When unstrained ZrSi (Cmcm) is measured, the volume is 17.49 Å³/atom (diffraction). beta-ZrSi (uniaxial [100] strain of +1.5%) was studied in PET-OMAD-S (machine-learned potential), where its volume equals 17.4 A^3/atom.

Within r2SCAN, Pd₅Co₂SiGe₃ (space group P3m1, #156) is found to have a near-Fermi-level density of states (DOS, window half-width ≈ 0.4 eV) of 0.538 states/eV per atom.